Simulation summary

With PBEsol, we obtain for Pd2Au3In2 in C2/m a lattice constant a of 8.765 Å, a lattice constant b of 4.138 Å, a lattice constant c of 6.732 Å, a density of 14.28 g/cm³, a mean distance to the nearest neighbour of 2.788 Å and a β of the conventional cell of 100.1 °. With r²SCAN, we obtain for Zr4PtCu in I422 an energy of formation of -0.5 eV per atom. Calculations on ilmenite lithium metaniobate (ε = +2.25% along [1-100], all other strain components zero) with RS-DDH yield a calculated smallest direct gap of 6.100 eV. In the lab, unstrained LiNbO3 (R3c) shows a smallest direct gap of 3.8 eV (single crystal, optical absorption). Calculations on Sc3RhCu2Ge3 in Amm2 with SevenNet-l3i5 (machine-learned potential) yield a lowest optical phonon at the zone centre (negative if imaginary) of 82.97 cm⁻¹. Calculations on CaPbTi2O6 in Amm2 with mBJ yield a mean electron mass of 1.03 electron masses. With PBEsol, we obtain for CsZnCoH6 in P312 a density of 4.120 g/cm³, a mean distance to the nearest neighbour of 1.703 Å, a lattice constant a of 4.419 Å, a lattice constant c of 6.275 Å and a mean distance from the Cs site to its 6 nearest neighbours of 2.744 Å. With TM, we obtain for VFe8 in I4/mmm (remark: doubtful) a density of states within about 0.2 eV of the Fermi level of 0.627 states/eV per atom, a spin polarisation near the Fermi level of 23.28 % and a largest spin moment on one atom of 2.170 μB. With r²SCAN, we obtain for Ni3HgAlGa in Pmmm ((001) plane strained biaxially by -1%) a longest distance from Ga to its first shell of neighbours of 2.498 Å and a strain normal to the (001) plane of 1.242 %. With r²SCAN, we obtain for ordered Ti0.125Zr0.875 in Immm a density of 6.355 g/cm³, a mean distance to the nearest neighbour of 2.911 Å, a lattice constant a of 3.095 Å, a lattice constant b of 9.873 Å, a lattice constant c of 11.74 Å and a mean distance from the Ti site to its 14 nearest neighbours of 3.247 Å. With r²SCAN, we obtain for ordered Hf0.75Zr0.25O2 in Amm2 ((001) plane strained biaxially by +2%) a lattice constant a of 3.655 Å, a lattice constant b of 7.308 Å, a lattice constant c of 10.34 Å, a density of 9.079 g/cm³, a mean distance to the nearest neighbour of 2.082 Å and a shortest distance from Zr to its first shell of neighbours of 2.090 Å. With HLE17, we obtain for C28H22O2S4 in P21/c (at 1.5 GPa) a calculated smallest direct gap of 1.391 eV. With SevenNet-0 (machine-learned potential), we obtain for TiNiSn in F-43m (on the lattice of ZrNiSn) a bulk modulus of 73 GPa. In experiments on unstrained TiNiSn (F-43m), the bulk modulus is 124.9 GPa.